DFT results

| Formula | Symmetry | Case | Method | Remark | Result | measured |
|---|---|---|---|---|---|---|
| hexagonal AlNb2TiC2 | P63/mmc | - | PBEsol | - | energy of formation -0.74 eV per atom | - |
| orthorhombic AlNaCs2Br3F3 | Fmm2 | - | r2SCAN | - | theoretical band gap 4.53 eV | - |
| cubic NiAgP | F-43m | - | PBEsol | - | volume 14.6 Å³ per atom | - |
| tetragonal Nb2BaO6 | P4/mmm | - | MACE-MPA-0 (machine-learned potential) | - | volume 14.8 Å³ per atom | Nb2BaO6 (P21/c): volume = 13.86 Å³/atom (diffraction) |
| orthorhombic Sn3PbSe3S | Amm2 | - | LAK | doubtful: it relaxed to a cell whose proportions differ from the given one's by over 8% | volume 30.9 Å³ per atom | - |
| orthorhombic GaIn3PAs3 | Amm2 | - | SOGGA11 | - | volume 26.7 Å³ per atom | - |
| AgMg3Zn2 | Amm2 | - | PBEsol+D3(BJ) | - | theoretical band gap 0.00 eV | - |
| hexagonal GaNiO3 | P63/mmc | -1% biaxial strain in the (11-20) plane | HSE06 | - | volume 9.9 Å³ per atom | - |
| triclinic Tl2MgCaBrCl5 | P1 | at 3 GPa | DD-r2SCANH | - | theoretical band gap 5.49 eV | - |
| orthorhombic NiGe | Pnma | +3% uniaxial strain along [010], other dimensions held | r2SCAN+rVV10 | - | density of states within about 0.2 eV of the Fermi level 0.307 states/eV per atom; uniaxial stress, positive in tension 6.103 GPa | - |
| zinc-blende Si0.5Ge0.5 | F-43m | -1.2% biaxial strain in the (110) plane | TPSSh | - | theoretical band gap 0.87 eV | Si0.5Ge0.5 (alloy, amorphous): optical gap = 1.45 eV (film, hydrogenated a-Si,Ge:H, about 50 at.% Ge, glow discharge, Tauc plot) |
| orthorhombic MoNb3Si2Ge2 | Pmm2 | - | PET-OMAD-S (machine-learned potential) | doubtful: it relaxed to a cell whose proportions differ from the given one's by over 8% | bulk modulus 151 GPa | - |